Calculated properties

La5AgSe8 in I-4 was studied in r2SCAN+rVV10, where its V/N equals 26.2 Å³ per atom. Within r2SCAN, LiSc3O4 in I4/mmm is found to have a V/N of 10.3 Å³ per atom. MgRuSn4 in I4/mcm was studied in PBEsol, where its V/N equals 21.3 Å³ per atom. Experimentally, it has a volume of 21.21 Å³/atom (diffraction). Within r2SCAN, Hf2Pd3Zn in P-3m1 is found to have a V/N of 16.9 Å³ per atom. Within r2SCAN, Ba3Ir2O9 in R-3c is found to have a V/N of 14.6 Å³ per atom. Sr2SnO4 in Pbam was studied in r2SCAN, where its V/N equals 14.8 Å³ per atom. Ca3(BO3)P in P63/mmc was studied in r2SCAN, where its V/N equals 16.4 Å³ per atom. Mg3N2 in Ia-3 was studied in r2SCAN, where its V/N equals 12.2 Å³ per atom. Within HSEsol, Cu2GaAlTe4 in I-4 is found to have a V/N of 26.8 Å³ per atom. Within r2SCAN+rVV10, Ca2HgZnSe4 in I-42m is found to have a V/N of 29.9 Å³ per atom. ScCuIn2 in I4/mmm was studied in r2SCAN, where its V/N equals 19.4 Å³ per atom. TmAgW2O8 in I-4 was studied in r2SCAN, where its V/N equals 12.6 Å³ per atom. Within r2SCAN+rVV10, famatinite-type Cu3SbSe4 is found to have a V/N of 22.3 Å³ per atom. As measured, it has a volume of 22.59 Å³/atom (diffraction). GaSiO3 in I41/a was studied in r2SCAN+rVV10, where its V/N equals 15.1 Å³ per atom. K2C2O4 in Pbam was studied in r2SCAN+rVV10, where its V/N equals 13.8 Å³ per atom. Measurements on it find a volume of 14.35 Å³/atom (diffraction). Within r2SCAN+U, CuFe2V3O12 in P-1 is found to have a V/N of 12.8 Å³ per atom. Within r2SCAN, Cr6Re7 in R-3m is found to have a V/N of 13.1 Å³ per atom. La4AgTe3 in Pm-3m was studied in r2SCAN, where its V/N equals 33.8 Å³ per atom. CsAgZrTe3 in P21/m was studied in r2SCAN+rVV10, where its V/N equals 34.0 Å³ per atom. Within r2SCAN, Hf3NbC4 in R-3m is found to have a V/N of 12.2 Å³ per atom. Ba3Te2O9 in P63/mmc was studied in r2SCAN, where its V/N equals 15.3 Å³ per atom. Experiment gives Ba3Te2O9 (P63/mmc) a volume of 15.19 Å³/atom (diffraction). Within r2SCAN, GdVO4 in I41/amd is found to have a V/N of 13.8 Å³ per atom. When GdVO4 (I41/amd) is measured, the volume is 13.63 Å³/atom (diffraction). Within r2SCAN, Pd5InP in P4/mmm is found to have a V/N of 15.5 Å³ per atom. Within r2SCAN, CaSnGeO5 in C2/c is found to have a V/N of 12.9 Å³ per atom.